First-principles data

[PET-OMAD-S (machine-learned potential)] Sc3Ga2Al3As8 (Cmm2): softest optical mode frequency at q = 0 (negative if unstable) = 31.82 cm⁻¹
[optB86b-vdW] orthorhombic NiHfSi2 (Cmcm, #63): theoretical band gap = 0.00 eV
[HSE12s] tetragonal Co2BeSi (P4/mmm, #123) (remark: without LO-TO splitting): highest optical phonon frequency at Γ = 561 cm⁻¹
[rVV10] monoclinic C7H6N2 (P2_1, #4): volume per atom = 9.3 Å^3/atom; vs expt.: volume 9.55 Å³/atom (110 K, diffraction)